Calculations on SrCaZrPbO6 in R3 (+1.6% uniaxial strain along [1-100]) with GW (G0W0@PBEsol) yield a computed band gap of 3.6 eV.
Calculations on Ga2RhRu in Fm-3m with vdW-DF-C09 yield a computed band gap of 0.0 eV.
In the lab, B2Y (P6/mmm) shows a band gap of 0 eV (metallic, no gap). Calculations on AlB2-type B2Y with optB88-vdW yield a computed band gap of 0.0 eV.
With r²SCAN, we obtain for AsGa3NP in Cm (remark: doubtful: the gap is so narrow that the bands may be crossed or inverted) a computed band gap of 0.1 eV.
With HSE06, we obtain for AlCu5 in F-43m (on the lattice of Cu5Sn) a computed band gap of 0.0 eV.
Calculations on HfSSe5Ti2 in P3m1 (on the lattice of HfSn2SSe5) with HSE06+D3(BJ) yield a computed band gap of 0.8 eV.
With r2SCAN-L, we obtain for Ni2RhTi in I4/mmm (at 4.5 GPa) a computed band gap of 0.0 eV.
Calculations on LiNaS4Ta2 in P-3m1 (-1% biaxial strain in the (0001) plane) with HSE06 yield a computed band gap of 1.1 eV.
With HSE12s, we obtain for Rh2Sb2Sr in P3_221 a computed band gap of 0.0 eV.
In experiments on BaMn2Sb2 (I4/mmm), the band gap is 0.41 eV (tetragonal ThCr2Si2-type, four-probe electrical resistivity). With MS-B86bl, we obtain for BaMn2Sb2 in I4/mmm (remark: not the ground state) a computed band gap of 0.0 eV.
Calculations on Al5As4Bi3In2 in R3m with r2SCAN+SOC yield a computed band gap of 0.0 eV.
Calculations on Zn4S3Te in P3m1 with HSE06 yield a computed band gap of 1.2 eV.
Experimentally, NaScTe2 (R-3m) has a band gap of 1.2 eV (powder, optical absorption). Calculations on NaScTe2 in R3m with mBEEF yield a computed band gap of 1.3 eV.
Calculations on In4NAs3 in Pmm2 with HSE03 yield a computed band gap of 0.0 eV.
With r²SCAN, we obtain for CuTa3Zn2 in P4/mmm a computed band gap of 0.0 eV.
With HSE06, we obtain for Au3NaS4Ti in P-43m a computed band gap of 1.2 eV.